Computed values

CuZr2Sb3 [P-4m2] / r²SCAN / DOS near E_F (about ±0.2 eV): 0.496 states/eV per atom / Voigt–Reuss–Hill shear modulus: 48.90 GPa / Young's modulus E in the Hill approximation: 125.7 GPa / elastic stiffness constant C11: 156.3 GPa / elastic stiffness constant C12: 70.34 GPa / elastic stiffness constant C13: 65.09 GPa
MnCo3 [P-6m2, No. 187] / HSE06 / net magnetic moment μ: 2.2 μB per atom; vs measured: Co0.75Mn0.25 (alloy, Fm-3m): saturation moment per atom 0.5 μB (magnetisation)